{"formula": "Cs3SbBr6", "sg": "Fm-3m", "xc": "r2SCAN", "average volume per atom [Å³/atom]": 47}
{"formula": "ZrNi2Si2", "sg": "I4/mmm", "xc": "LDA", "average volume per atom [Å³/atom]": 13, "observed": "volume = 13.61 Å³/atom (diffraction)"}
{"formula": "KYbBr3", "sg": "Pm-3m", "case": "biaxially strained by +0.75% in the (111) plane", "xc": "HSE06", "average volume per atom [Å³/atom]": 36}
{"formula": "In3GaS4Te2", "sg": "Cm", "case": "4.5 GPa", "xc": "r2SCAN", "average volume per atom [Å³/atom]": 26}
{"formula": "NiIrPt4Al8", "sg": "P2/m", "xc": "rev-vdW-DF2", "average volume per atom [Å³/atom]": 15}
{"formula": "Ti2TaV3C4", "sg": "P-3m1", "case": "4 GPa", "xc": "MACE-MPA-0 (machine-learned potential)", "average volume per atom [Å³/atom]": 12}
{"formula": "Zr2HgAl", "sg": "P4/mmm", "xc": "PET-OMat-S (machine-learned potential)", "average volume per atom [Å³/atom]": 20}
{"formula": "Ba2Se3", "sg": "P-1", "xc": "PBEsol", "average volume per atom [Å³/atom]": 33}
{"formula": "CsCl-type RhIn", "sg": "Pm-3m", "case": "biaxially strained by +3% in the (001) plane", "xc": "PBEsol", "average volume per atom [Å³/atom]": 17, "observed": "unstrained RhIn (Pm-3m): volume = 16.32 Å³/atom (diffraction)"}
{"formula": "ordered MnIn0.5Al0.5", "sg": "P4/mmm", "xc": "PBEsol", "average volume per atom [Å³/atom]": 14}
{"formula": "CuAlF4", "sg": "P-43m", "case": "at 2 GPa", "xc": "PBEsol", "average volume per atom [Å³/atom]": 13}
{"formula": "Zr4Ni5Ag3Sn4", "sg": "P-43m", "xc": "PET-OMat-S (machine-learned potential)", "average volume per atom [Å³/atom]": 17}
{"formula": "RuAg2Cu3", "sg": "P3m1", "case": "biaxially strained by +1.2% in the (0001) plane", "xc": "MACE-MPA-0 (machine-learned potential)", "average volume per atom [Å³/atom]": 15}
{"formula": "ordered Ba0.5Sr0.5Sn2", "sg": "P2/m", "xc": "PBEsol", "average volume per atom [Å³/atom]": 33}
{"formula": "C6H8As2O4S", "sg": "P21/m", "xc": "rVV10", "average volume per atom [Å³/atom]": 14}
{"formula": "HfPdAs", "sg": "P-62m", "xc": "PET-OMat-S (machine-learned potential)", "average volume per atom [Å³/atom]": 17}
{"formula": "In3Al3As5Sb", "sg": "P3m1", "xc": "r2SCAN", "average volume per atom [Å³/atom]": 27}
{"formula": "Zr5Si4", "sg": "R-3m", "xc": "r2SCAN", "average volume per atom [Å³/atom]": 20}
{"formula": "diplatinum silicide (Pt2Si)", "sg": "I4/mmm", "case": "biaxially strained by +1.2% in the (100) plane", "xc": "r2SCAN", "average volume per atom [Å³/atom]": 16, "observed": "unstrained Pt2Si (I4/mmm): volume = 15.49 Å³/atom (diffraction)"}
{"formula": "Zr2TiPt4Si4", "sg": "Immm", "case": "-2.4% uniaxial strain parallel to [010]", "xc": "MACE-MPA-0 (machine-learned potential)", "average volume per atom [Å³/atom]": 16}
{"formula": "LaZn2GeO", "sg": "Cmcm", "xc": "r2SCAN", "average volume per atom [Å³/atom]": 17}
{"formula": "tantalum ditelluride (TaTe2)", "sg": "P6_3/mmc", "xc": "rev-vdW-DF2", "average volume per atom [Å³/atom]": 27, "observed": "TaTe2 (C2/m): volume = 26.32 Å³/atom (diffraction)"}
{"formula": "gallium antimonide (GaSb)", "sg": "Fm-3m", "xc": "AM05", "average volume per atom [Å³/atom]": 23}
{"formula": "ordered Hf0.5Ti0.5O2", "sg": "P-42_1m", "case": "biaxially strained by -1.6% in the (001) plane", "xc": "PET-MAD-S 1.6 (machine-learned potential)", "average volume per atom [Å³/atom]": 11}
{"formula": "BiNi2GaO6", "sg": "R3", "case": "biaxially strained by -2.4% in the (11-20) plane", "xc": "HSEsol", "remark": "doubtful: the cell isn't fully relaxed", "average volume per atom [Å³/atom]": 10}
{"formula": "BaBi2", "sg": "P21/m", "xc": "PBEsol", "average volume per atom [Å³/atom]": 36}
{"formula": "fcc titanium", "xc": "PBEsol", "average volume per atom [Å³/atom]": 17, "observed": "Ti (P63/mmc): volume = 17.64 Å³/atom (diffraction)"}
{"formula": "HfNi4Zn2Ge", "sg": "P4/mmm", "xc": "MACE-MPA-0 (machine-learned potential)", "remark": "doubtful: it relaxed to a cell whose proportions differ from the given one's by over 8%", "average volume per atom [Å³/atom]": 13}
{"formula": "AlB2-type chromium diboride", "xc": "r2SCAN", "average volume per atom [Å³/atom]": 8, "observed": "volume = 7.82 Å³/atom (diffraction)"}
{"formula": "Sr2ZrNbO6", "sg": "Fm-3m", "xc": "MACE-MPA-0 (machine-learned potential)", "average volume per atom [Å³/atom]": 14}
{"formula": "In2Ga2AsSb3", "sg": "R-3m", "case": "-0.75% uniaxial strain parallel to [0001]", "xc": "PBEsol", "average volume per atom [Å³/atom]": 24}
{"formula": "neptunium disilicide (NpSi2)", "sg": "C2/c", "case": "biaxially strained by +1% in the (010) plane", "xc": "PET-OMat-S (machine-learned potential)", "average volume per atom [Å³/atom]": 18}